Pb3ZrTi2O9 in No. 99, +1% uniaxial strain parallel to [110]
functional: SevenNet-l3i5 (machine-learned potential)
volume: 14 Å^3/atom

Ag3Zn3Sn2 in No. 6, +0.5% (010) biaxial strain
functional: r²SCAN
volume: 19 Å^3/atom

ZrS2 in Pca21, -0.75% uniaxial strain along [100]
functional: GFN1-xTB (tight binding)
volume: 20 Å^3/atom

CuAu-type In0.5Ga0.5As
functional: PBE
volume: 27 Å^3/atom

CsI in Fm-3m, +1.5% biaxial strain in the (001) plane
functional: PBE+D3(BJ)+SOC
volume: 59 Å^3/atom
observed: unstrained CsI (Pm-3m): volume = 47.62 Å³/atom (diffraction)

hexagonal ZnS
functional: PW91
volume: 20 Å^3/atom
observed: volume = 19.81 Å³/atom (diffraction)

CdPbSSe in No. 160
functional: PET-OMAD-S (machine-learned potential)
volume: 24 Å^3/atom

CoNiZnSn in No. 99, +2.4% (001) biaxial strain
functional: PBE
volume: 14 Å^3/atom

ordered Sn0.3Si0.7 in No. 160
functional: PBEsol
volume: 24 Å^3/atom

GaP in No. 187
functional: GFN1-xTB (tight binding)
volume: 19 Å^3/atom
observed: GaP (F-43m): volume = 20.24 Å³/atom (diffraction)

Pt2NiCuAl5 in No. 156, at a pressure of 3 GPa
functional: RPBE
volume: 17 Å^3/atom

ordered Ga0.5Al0.5P in No. 115, +0.75% uniaxial strain parallel to [001]
functional: PET-MAD-S 1.6 (machine-learned potential)
volume: 20 Å^3/atom

GeSiCSn in No. 160
functional: LDA
volume: 17 Å^3/atom

InN in No. 187
functional: r²SCAN
volume: 13 Å^3/atom
observed: InN (P63mc): volume = 15.39 Å³/atom (diffraction)

BN in No. 194, +2% (0001) biaxial strain
functional: rVV10
volume: 10 Å^3/atom
observed: unstrained BN (P63/mmc): volume = 9.04 Å³/atom (diffraction)

B20 NiSi
functional: SevenNet-l3i5 (machine-learned potential)
volume: 11 Å^3/atom
observed: NiSi (Pnma): volume = 12.09 Å³/atom (diffraction)

HoFe4As12 in No. 204
functional: PBE
volume: 17 Å^3/atom

In3NSb2 in No. 156
functional: r²SCAN
volume: 28 Å^3/atom

rock-salt AgCl
functional: LDA
volume: 19 Å^3/atom
observed: volume = 21.33 Å³/atom (diffraction)

ordered Ga0.875Al0.125P in No. 156
functional: PBEsol
volume: 20 Å^3/atom

WMo2N3 in No. 187, +2% (11-20) biaxial strain
functional: PET-OMat-S (machine-learned potential)
volume: 10 Å^3/atom

LaTiNO2 in No. 74
functional: CHGNet 0.3.0 (machine-learned potential)
volume: 12 Å^3/atom

Mn2Fe3 in No. 69, +1.2% uniaxial strain parallel to [010]
functional: PET-OMat-S (machine-learned potential)
volume: 11 Å^3/atom

GdCuZn in No. 44
functional: PET-OMat-S (machine-learned potential)
volume: 19 Å^3/atom

monoclinic Se in No. 14
functional: PET-OMat-S+D3(BJ) (machine-learned potential)
volume: 30 Å^3/atom
observed: volume = 30.13 Å³/atom (diffraction)

ordered Sc0.5Al0.5N in No. 12, -1% uniaxial strain parallel to [001]
functional: PBE
volume: 10 Å^3/atom

MnGeO3 in R3c
functional: r²SCAN
remark: not the ground state
volume: 10 Å^3/atom
observed: MnGeO3 (Pbca): volume = 12.20 Å³/atom (diffraction)

ordered Hf0.75Zr0.25N in No. 65, +2% (001) biaxial strain
functional: SevenNet-0 (machine-learned potential)
volume: 12 Å^3/atom

ordered Mg0.25Cd0.5Zn0.25O in No. 8
functional: PBEsol
volume: 14 Å^3/atom

RuCuAl in No. 216, +3% (111) biaxial strain
functional: PBE
volume: 15 Å^3/atom

Ca2ZnGe3H2 in No. 6, +0.8% (100) biaxial strain
functional: PET-OMat-S (machine-learned potential)
volume: 18 Å^3/atom

YLuO3 in No. 164
functional: SevenNet-0 (machine-learned potential)
volume: 13 Å^3/atom